{"formula": "Al2O3", "sg": "R3m", "xc": "PET-MAD-S 1.6 (machine-learned potential)", "atomic volume [Å^3/atom]": 9.1, "expt.": "Al2O3 (R-3c): volume = 8.53 Å³/atom (diffraction)"}
{"formula": "beta-AgMgSb", "sg": "P4/nmm", "xc": "PBE", "atomic volume [Å^3/atom]": 22.8, "expt.": "AgMgSb (I-4c2): volume = 22.27 Å³/atom (diffraction)"}
{"formula": "PtCu2Al3", "sg": "P4/mmm", "xc": "PBEsol", "atomic volume [Å^3/atom]": 13.5}
{"formula": "PdIn", "sg": "Pm-3m, cubic", "xc": "r2SCAN", "atomic volume [Å^3/atom]": 17.5}
{"formula": "ZrTiSi2", "sg": "Pmc21", "case": "+2% uniaxial strain along [100]", "xc": "CHGNet 0.3.0 (machine-learned potential)", "atomic volume [Å^3/atom]": 16.6}
{"formula": "alpha-magnesium antimonide", "case": "uniaxial [0001] strain of -1.6%", "xc": "LDA", "atomic volume [Å^3/atom]": 24.7, "expt.": "unstrained Mg3Sb2 (P-3m1): volume = 26.18 Å³/atom (diffraction)"}
{"formula": "LiGaSSe", "sg": "P-6m2", "xc": "PBE+D3(BJ)", "atomic volume [Å^3/atom]": 22.1}
{"formula": "HfTi3Nb2N6", "sg": "P3m1, trigonal", "case": "pressurized to 6 GPa", "xc": "CHGNet 0.3.0 (machine-learned potential)", "atomic volume [Å^3/atom]": 10.2}
{"formula": "rock-salt NaF", "sg": "Fm-3m", "xc": "LDA", "atomic volume [Å^3/atom]": 11.5, "expt.": "volume = 12.44 Å³/atom (303 K, diffraction)"}
{"formula": "cubic perovskite SrNbO3", "xc": "r2SCAN", "atomic volume [Å^3/atom]": 13.5, "expt.": "SrNbO3 (Pnma): volume = 13.07 Å³/atom (diffraction)"}
{"formula": "In4GaP3Sb2", "sg": "R3m, rhombohedral", "xc": "PET-OMat-S (machine-learned potential)", "atomic volume [Å^3/atom]": 29.2}
{"formula": "ordered Ge0.25Sn0.75O2", "sg": "C2/m, monoclinic", "xc": "r2SCAN", "atomic volume [Å^3/atom]": 11.4}